Computed values

PtCuGa2 (space group P4/mmm); DFT (PBE); calculated energy gap 0.00 eV
HfPtSSe3, sheet; DFT (PBE); calculated energy gap 0.56 eV
alpha-trisilicon tetranitride, +1.6% isotropic strain within the (11-20) plane; DFT (PBE); calculated energy gap 4.61 eV [observed: unstrained Si3N4 (P31c): optical gap = 5.6 eV (powder, diffuse reflectance edge)]
HgCd₃S₂Se₂ (space group #156), +3% (0001) biaxial strain, out-of-plane dimension fixed; HSE06@PBE; calculated energy gap 1.03 eV
NaCu₇O₄ (space group #12); PBE+D3(BJ); calculated energy gap 0.86 eV
Y₂Sc₅AlN₈ (space group #21); HSE06 hybrid DFT; calculated energy gap 1.20 eV
InGa₃N₃As (space group #156); rSCAN; calculated energy gap 0.00 eV
Ruddlesden-Popper Ba₃Zr₂S₇ (space group #139), -1.6% isotropic strain within the (001) plane; r²SCAN+D3(BJ)-ATM; calculated energy gap 0.81 eV [observed: unstrained Ba3Zr2S7 (P42/mnm): band gap = 1.28 eV (single crystal, 295 K, photoluminescence peak)]
calcite-type chromium orthoborate; LDA+U; calculated energy gap 3.01 eV
wolframite-type scandium orthotantalate (space group #13); GW (G0W0@PBE); calculated energy gap 5.71 eV
TaNi₃ (space group #59), +1% uniaxial strain parallel to [001]; DFT (PBE); calculated energy gap 0.00 eV
barium boride (space group #221), +3% isotropic strain within the (111) plane; r2SCAN meta-GGA; calculated energy gap 0.17 eV
mercury difluoride (space group #225), under an applied pressure of 5 GPa; PBE0@PBE; calculated energy gap 3.73 eV
InGaAl₂O₆ (space group #164); WC; calculated energy gap 2.62 eV
Cs2PdF6 (space group Fm-3m), +1% uniaxial strain along [111]; r2SCAN meta-GGA; calculated energy gap 2.71 eV
WMoSe₄ (space group #187), +1.5% isotropic strain within the (0001) plane; HSE06@PBE; calculated energy gap 1.18 eV [observed: Mo0.5W0.5Se2 (monolayer, P63/mmc): optical gap = 1.65 eV (monolayer, 12 K, photoluminescence)]